First-principles data

r2SCAN+rVV10 run on yttrium hexaboride in Pm-3m finished: formation enthalpy = -0.5 eV atom⁻¹
BLYP run on hcp Y in P63/mmc finished: bulk elastic modulus = 39 GPa; vs observed: bulk modulus 41 GPa (298 K)
r2SCAN+D3 run on C15b ZrNi5 finished: formation enthalpy = -0.3 eV atom⁻¹; vs observed: formation enthalpy -210 kJ/mol
B3LYP run on Ba2GdNbO6 in I4/m finished: atomic volume = 16 Å³/atom; vs observed: volume 15.33 Å³/atom (diffraction)
DFT-LDA run on beta-caesium sulphate (remark: without LO-TO splitting) finished: ω_max(Γ) = 1136 cm-1
HSEsol run on scacchite (manganese dichloride) in R-3m finished: theoretical direct band gap = 5.05 eV
rVV10 run on NaYTe4O10 in P42/nbc finished: atomic volume = 17 Å³/atom; vs observed: volume 16.82 Å³/atom (298 K, diffraction)
PBE+D3 run on B19 TiPt finished: atomic volume = 15 Å³/atom; vs observed: TiPt (Pm-3m): volume 16.26 Å³/atom (diffraction)